Computed values

formula, space group, system, functional, remark, result, lab value
lead germanide PbGe, "P63mc, #186", -, SevenNet-l3i5 (machine-learned potential), -, B0 33 GPa, -
lithium tantalum niobium oxide Li2TaNbO6, "Amm2, #38", "(100)-plane biaxial strain: +1.5%, cell clamped out of plane", GGA-PBE, -, theoretical direct band gap 3.514 eV, -
Ge2ZrTiO6, "Fm-3m, #225", -, MACE-MPA-0 (machine-learned potential), -, minimum optical phonon frequency ω_min at the Γ point (imaginary modes negative) -250.5 cm-1, -
In2PAs, P-4m2, -, PET-OMAD-S (machine-learned potential), -, minimum optical phonon frequency ω_min at the Γ point (imaginary modes negative) 57.74 cm-1, -
Li2MnSiO4 (lithium manganese silicate), "Fmm2, #42", (100)-plane biaxial strain: +1%, GGA-PBEsol, -, volume per atom 10.5 A^3/atom, "unstrained Li2MnSiO4 (Pmn21): volume 10.52 Å³/atom (295 K, diffraction)"
aluminum indium nitride Al5InN6, "P31m, #157", -, GGA-PBEsol, without LO-TO splitting, ω_max(Γ) 751 cm-1, -
ZrSiO4 (zirconium silicate), "P4/nbm, #125", -, r2SCAN meta-GGA, -, hole effective mass (harmonic mean over directions) 1.904 m₀, -
PdTe2 (palladium ditelluride), "Pa-3, #205", external pressure of 1 GPa, MACE-MPA-0 (machine-learned potential), -, minimum optical phonon frequency ω_min at the Γ point (imaginary modes negative) 41.66 cm-1, -
IrRhAl intermetallic, "P3m1, #156", -, GGA-PBEsol, -, volume per atom 13.7 A^3/atom, -
Ni4GeSi3, R3, +1% biaxial strain in the (0001) plane, GGA-PBE, -, "electronic density of states near the Fermi level (within about 0.2 eV) 0.364 states/eV per atom; strain energy Es 1.739 meV atom⁻¹; average in-plane normal stress (+ tensile, − compressive) 2.237 GPa", -
iron copper boride FeCuB8, "C2/m, #12", -, PET-OMat-S (machine-learned potential), -, volume per atom 7.8 A^3/atom, -
Ga2S2Se, "Imm2, #44", (100)-plane biaxial strain: +1.2%, GGA-PBE, -, minimum optical phonon frequency ω_min at the Γ point (imaginary modes negative) 43.81 cm-1, -
HfZrO4 (HZO), "P-4m2, #115", -, GLLB-SC, -, electron band mass 1.14 m₀, -
Ga2AlBN4, "Pm, #6", (001)-plane biaxial strain: -3%, SevenNet-0 (machine-learned potential), -, volume per atom 9.4 A^3/atom, -
niobium tungsten oxide Nb3WO8, "Cmmm, #65", external pressure of 3 GPa, r2SCAN meta-GGA, -, largest W–ligand distance in the first coordination shell 2.027 angstrom; ΔV/V -1.133 %, -
GeSe (germanium selenide), -, "two-dimensional crystal, +2.4% uniaxial strain along the shortest lattice vector", GGA-PBEsol, "doubtful: the k-points may have missed a band edge, or a crossing of bands", theoretical direct band gap 0.937 eV, -